Crystal, Space group, Case, Method, Remark, Result, lab value
Ag2BrCl, P4/mmm, -, optB88-vdW, -, Hill-averaged shear modulus G_H 8.52 GPa; aggregate Young's modulus Y (VRH) 24.00 GPa; ΔE_mix vs. Fm-3m AgCl and Fm-3m AgBr 7.354 meV atom⁻¹; Voigt-Reuss-Hill Poisson ratio ν_VRH 0.409; v_L (polycrystal) 3.079 km/s; transverse acoustic velocity v_T in polycrystalline form 1.207 km/s, -
HfZrN2, P-6m2, -, r2SCAN, -, ρλ along the c-axis 6.881 10⁻¹⁶ Ω m², -
AlBP2, P-4m2, +1% axial strain in the [100] direction, GLLB-SC, -, calculated minimum direct band gap 1.240 eV, -
Ta2MoN3, P-6m2, -, PET-MAD-S 1.6 (machine-learned potential), -, elastic constant C44 129.2 GPa; Voigt-Reuss-Hill Poisson ratio ν_VRH 0.244; v_L (polycrystal) 6.117 km/s; transverse acoustic velocity v_T in polycrystalline form 3.559 km/s; elastic-constant Debye temperature T_D 536.0 K, -
AgNCO, R3m, -, PBE, -, directional harmonic mean hole mass ⟨1/m_h*⟩⁻¹ 1.380 mₑ, -
rock-salt NaBr, Fm-3m, +1% biaxial strain in the (111) plane, PET-MAD-S 1.6 (machine-learned potential), -, atomic volume 26.6 Å3/atom, "unstrained NaBr (Fm-3m): volume 26.65 Å³/atom (305 K, diffraction)"
CoPtNiAl3, P4mm, -, PBEsol, -, lowest zone-center optical phonon frequency (negative if imaginary) 82.69 cm-1; phonon resistivity ρ_ph perpendicular to c at T = 300 K 12.00 μΩ cm; phonon-limited resistivity along the c axis at 300 K 10.75 μΩ cm; λ_ep 0.432; electronic MFP λ_e (T = 300 K) 16.75 nm, -
zinc-blende ZnSe, F-43m, at 0.5 GPa, PBEsol, -, atomic volume 22.2 Å3/atom, ZnSe (F-43m) at ambient pressure: volume 22.55 Å³/atom (diffraction)
Ti2NbRu3, P4/mmm, -, PBEsol, -, a 3.059 angstrom; c lattice constant 9.327 angstrom; density ρ 9.357 g/cm^3; mean NN distance 2.645 angstrom, -
graphite (carbon), P63/mmc, -, LDA, -, atomic volume 8.7 Å3/atom, volume 8.82 Å³/atom (diffraction)
thallium metal, P63/mmc, -, PBEsol, -, density ρ 11.85 g/cm^3; mean NN distance 3.366 angstrom; a 3.508 angstrom; c lattice constant 5.377 angstrom; average nearest-neighbor distance at the 12-coordinate Tl site 3.437 angstrom, "density 11.85 g/cm³ (hcp, 298 K), a = 3.456, c = 5.531 Å (alpha, hcp, 293 K)"
β-carborundum, -, -2.4% axial strain in the [110] direction, GFN1-xTB (tight binding), -, calculated energy band gap 1.78 eV, "unstrained SiC (3C, F-43m): band gap 2.3 eV (indirect)"
YGaN2, P3m1, "ε_biax = -2.25% in the (11-20) plane, all other strains zero", LDA, -, E_strained − E_unstrained 14.78 meV atom⁻¹; average in-plane stress (tensile positive) -7.517 GPa, -
Tl2CdCl4, I4/mmm, -, PBEsol, without LO-TO splitting, top zone-centre optical mode 265 cm-1, -
PdHg2, P4/mmm, -, LDA, -, lowest zone-center optical phonon frequency (negative if imaginary) 48.58 cm-1, -
Ca2ZnN2, I4/mmm, -, PBE, -, atomic volume 16.3 Å3/atom, volume 16.26 Å³/atom (diffraction)